Experimentally, HfCl4 (P2/c) has a = 6.327, b = 7.377, c = 6.2 Å (diffraction, on the paper's own axes) and a density of 3.9 g/cm³. HfCl4 (P2/c) was studied in rev-vdW-DF2, where its lattice constant a equals 6.286 Å, its lattice constant b equals 7.355 Å, its lattice constant c equals 6.174 Å, its density equals 3.936 g/cm³, its mean distance to the nearest neighbour equals 2.381 Å and its β of the conventional cell equals 108.8 °.

Ti3Te (Pm-3n) was studied in r²SCAN, where its lattice constant a equals 5.180 Å, its density equals 6.479 g/cm³, its mean distance to the nearest neighbour equals 2.667 Å, its shortest distance from Te to its first shell of neighbours equals 2.896 Å and its longest distance from Te to its first shell of neighbours equals 2.896 Å.

ZnAl4As4Se (R3m) was studied in HSE, where its lattice constant a equals 4.021 Å, its lattice constant c equals 49.26 Å, its density equals 3.987 g/cm³ and its mean distance to the nearest neighbour equals 2.441 Å.

Experiment gives Mg2C (Fm-3m) a density of 2.503 g/cm³ (cubic). Within r²SCAN, Mg2C (Fm-3m) is found to have a lattice constant a of 5.415 Å, a density of 2.536 g/cm³ and a mean distance to the nearest neighbour of 2.345 Å.

Co3Ag2Cu2 (C2/m) was studied in GGA-PBEsol, where its lattice constant a equals 8.534 Å, its lattice constant b equals 2.628 Å, its lattice constant c equals 7.862 Å, its density equals 9.808 g/cm³, its mean distance to the nearest neighbour equals 2.459 Å and its β of the conventional cell equals 93.92 °.

Within r²SCAN, Zr2Nb2Ge3 (C2/m) (+0.75% biaxial strain in the (001) plane) is found to have a lattice constant a of 10.74 Å, a lattice constant b of 3.706 Å, a lattice constant c of 7.135 Å, a density of 7.449 g/cm³, a mean distance to the nearest neighbour of 2.699 Å and a shortest distance from Ge to its first shell of neighbours of 2.650 Å.

TaSn3S8 (P-3m1) (-1% biaxial strain in the (0001) plane) was studied in r2SCAN+D3(BJ), where its lattice constant a equals 3.551 Å, its lattice constant c equals 23.88 Å, its density equals 5.053 g/cm³, its mean distance to the nearest neighbour equals 2.531 Å, its shortest distance from Ta to its first shell of neighbours equals 2.503 Å and its longest distance from Ta to its first shell of neighbours equals 2.503 Å.

Ti3Mo2Al (P4/mmm) was studied in r²SCAN, where its lattice constant a equals 3.230 Å, its lattice constant c equals 9.201 Å, its density equals 6.270 g/cm³, its mean distance to the nearest neighbour equals 2.707 Å, its shortest distance from Al to its first shell of neighbours equals 2.813 Å and its longest distance from Al to its first shell of neighbours equals 3.230 Å.

In experiments on Mn2O3 (R-3c), a = 5.04, c = 14.12 Å (corundum). In experiments on Mn2O3 (bixbyite, Tl2O3 type, Ia-3), the density is 5.032 g/cm³ (298 K, X-ray density). Within GGA-PBEsol, Mn2O3 (R-3c) is found to have a lattice constant a of 4.783 Å, a lattice constant c of 13.60 Å, a density of 5.840 g/cm³ and a mean distance to the nearest neighbour of 1.903 Å.

SmMn2Sn2 (I4/mmm) was studied in GGA-PBEsol, where its lattice constant a equals 4.326 Å, its lattice constant c equals 11.60 Å, its density equals 7.612 g/cm³ and its mean distance to the nearest neighbour equals 2.775 Å.

KNaSrCaI6 (R3) (-1% uniaxial strain along [11-20]) was studied in GGA-PBEsol, where its lattice constant a equals 8.242 Å, its lattice constant c equals 21.71 Å, its density equals 3.736 g/cm³, its mean distance to the nearest neighbour equals 3.161 Å, its shortest distance from K to its first shell of neighbours equals 3.380 Å and its longest distance from K to its first shell of neighbours equals 3.571 Å.

Experiment gives Fe3Ge (Fm-3m) a = 5.77 Å (nanostructure, HAADF-STEM). D03 Fe3Ge was studied in GGA-PBEsol, where its lattice constant a equals 5.634 Å, its density equals 8.919 g/cm³, its mean distance to the nearest neighbour equals 2.440 Å, its shortest distance from Ge to its first shell of neighbours equals 2.440 Å and its longest distance from Ge to its first shell of neighbours equals 2.440 Å.

Within r²SCAN, VRh8 (I4/mmm) is found to have a lattice constant a of 8.050 Å, a lattice constant c of 3.779 Å, a density of 11.86 g/cm³ and a mean distance to the nearest neighbour of 2.633 Å.

In experiments on S8O (Pca21), a = 13.197, b = 7.973, c = 8.096 Å (diffraction, on the paper's own axes). In experiments on S8O (Pca21) at ambient pressure, the density is 2.13 g/cm³. S8O (Pca2_1) (at 4 GPa) was studied in r2SCAN+D3(BJ), where its lattice constant a equals 12.35 Å, its lattice constant b equals 7.642 Å, its lattice constant c equals 7.344 Å, its density equals 2.611 g/cm³, its mean distance to the nearest neighbour equals 1.886 Å and its shortest distance from S to its first shell of neighbours equals 1.483 Å.

Pb3ZrTi2O9 (P4/mmm) (at 3 GPa) was studied in r²SCAN, where its lattice constant a equals 4.013 Å, its lattice constant c equals 11.92 Å, its density equals 8.240 g/cm³, its mean distance to the nearest neighbour equals 2.126 Å, its shortest distance from Zr to its first shell of neighbours equals 2.006 Å and its longest distance from Zr to its first shell of neighbours equals 2.120 Å.

Rh4NiCu (P3m1) was studied in GGA-PBEsol, where its lattice constant a equals 2.651 Å, its lattice constant c equals 12.68 Å, its density equals 11.49 g/cm³, its mean distance to the nearest neighbour equals 2.587 Å, its shortest distance from Ni to its first shell of neighbours equals 2.539 Å and its longest distance from Ni to its first shell of neighbours equals 2.651 Å.

La2SiO5 (C2/c) (-3% biaxial strain in the (001) plane) was studied in r²SCAN, where its lattice constant a equals 11.09 Å, its lattice constant b equals 11.50 Å, its lattice constant c equals 11.86 Å, its density equals 5.151 g/cm³, its mean distance to the nearest neighbour equals 1.891 Å and its shortest distance from Si to its first shell of neighbours equals 1.617 Å.

Within r²SCAN, CdHgOTe (P-4) is found to have a lattice constant a of 5.841 Å, a lattice constant c of 11.53 Å, a density of 7.710 g/cm³, a mean distance to the nearest neighbour of 2.392 Å, a shortest distance from Cd to its first shell of neighbours of 2.204 Å and a longest distance from Cd to its first shell of neighbours of 2.230 Å.

In the lab, unstrained TiAl2 (I41/amd) shows a density of 3.512 g/cm³ (X-ray density). Within r²SCAN, TiAl2 (Pmmn) (+1.5% biaxial strain in the (001) plane) is found to have a lattice constant a of 3.130 Å, a lattice constant b of 3.824 Å, a lattice constant c of 8.388 Å, a density of 3.369 g/cm³, a mean distance to the nearest neighbour of 2.786 Å and a shortest distance from Ti to its first shell of neighbours of 2.779 Å.

Within r²SCAN, Y4CuSeS2 (P2/m) is found to have a lattice constant a of 6.944 Å, a lattice constant b of 3.913 Å, a lattice constant c of 6.960 Å, a density of 5.213 g/cm³, a mean distance to the nearest neighbour of 2.794 Å and a β of the conventional cell of 108.7 °.

Within r²SCAN, NaLiB2C2 (P-6m2) (+2% uniaxial strain along [0001]) is found to have a lattice constant a of 2.774 Å, a lattice constant c of 31.21 Å, a density of 2.413 g/cm³, a mean distance to the nearest neighbour of 1.909 Å, a shortest distance from Li to its first shell of neighbours of 2.394 Å and a longest distance from Li to its first shell of neighbours of 2.401 Å.

Within r2SCAN+rVV10, NiSb4Te7 (P-3m1) (at 6 GPa) is found to have a lattice constant a of 4.037 Å, a lattice constant c of 22.61 Å, a density of 7.488 g/cm³, a mean distance to the nearest neighbour of 2.879 Å, a shortest distance from Te to its first shell of neighbours of 2.657 Å and a longest distance from Te to its first shell of neighbours of 3.068 Å.

GdPd2Si2 (I4/mmm) (-1.5% uniaxial strain along [001]) was studied in GGA-PBEsol, where its lattice constant a equals 4.137 Å, its lattice constant c equals 9.787 Å, its density equals 8.450 g/cm³, its mean distance to the nearest neighbour equals 2.530 Å, its shortest distance from Pd to its first shell of neighbours equals 2.437 Å and its longest distance from Pd to its first shell of neighbours equals 2.437 Å.

SnGeSi10 (P3m1) was studied in r²SCAN, where its lattice constant a equals 3.923 Å, its lattice constant c equals 19.25 Å, its density equals 3.055 g/cm³ and its mean distance to the nearest neighbour equals 2.372 Å.

As measured, URu2Si2 (I4/mmm) has a = 4.124, c = 9.582 Å (body-centred tetragonal) and a density of 10.1 g/cm³ (body-centred tetragonal). URu2Si2 (I4/mmm) was studied in GGA-PBEsol (remark: not the ground state), where its lattice constant a equals 4.098 Å, its lattice constant c equals 9.468 Å, its density equals 10.37 g/cm³ and its mean distance to the nearest neighbour equals 2.518 Å.

Cu3Pd3In2SnSb (Pm) (+1% biaxial strain in the (001) plane) was studied in r²SCAN, where its lattice constant a equals 5.470 Å, its lattice constant b equals 4.417 Å, its lattice constant c equals 7.501 Å, its density equals 8.979 g/cm³, its mean distance to the nearest neighbour equals 2.619 Å and its shortest distance from Sb to its first shell of neighbours equals 2.471 Å.

Within GGA-PBEsol, RuCo3Cu (R3m) is found to have a lattice constant a of 2.534 Å, a lattice constant c of 30.62 Å, a density of 9.990 g/cm³ and a mean distance to the nearest neighbour of 2.463 Å.

In experiments on C6H15N3O7 (P21), a = 7.851, b = 5.441, c = 12.806 Å (X-ray diffraction, on the paper's own axes). Within rVV10, C6H15N3O7 (P2_1) (at 0.5 GPa) is found to have a lattice constant a of 7.462 Å, a lattice constant b of 5.442 Å, a lattice constant c of 12.73 Å, a density of 1.555 g/cm³, a mean distance to the nearest neighbour of 1.130 Å and a shortest distance from O to its first shell of neighbours of 1.089 Å.

Rb2AsSnH (P2_1/m) was studied in r²SCAN, where its lattice constant a equals 6.987 Å, its lattice constant b equals 4.197 Å, its lattice constant c equals 11.09 Å, its density equals 3.813 g/cm³, its mean distance to the nearest neighbour equals 2.420 Å and its β of the conventional cell equals 101.9 °.

Within r²SCAN, MnZnGa4O8 (F-43m) (-2% biaxial strain in the (111) plane) is found to have a lattice constant a of 8.335 Å, a density of 6.052 g/cm³, a mean distance to the nearest neighbour of 1.973 Å, a shortest distance from Zn to its first shell of neighbours of 1.964 Å, a longest distance from Zn to its first shell of neighbours of 1.990 Å and a strain normal to the (111) plane of 1.495 %.

ordered CaS0.8Se0.2 (C2/m) was studied in r²SCAN, where its lattice constant a equals 13.49 Å, its lattice constant b equals 4.067 Å, its lattice constant c equals 9.967 Å, its density equals 2.844 g/cm³, its mean distance to the nearest neighbour equals 2.849 Å and its β of the conventional cell equals 119.5 °.

Within r²SCAN, Ba3Ga4Si2 (C2/m) is found to have a lattice constant a of 12.69 Å, a lattice constant b of 4.309 Å, a lattice constant c of 9.038 Å, a density of 5.023 g/cm³, a mean distance to the nearest neighbour of 2.832 Å and a β of the conventional cell of 91.29 °.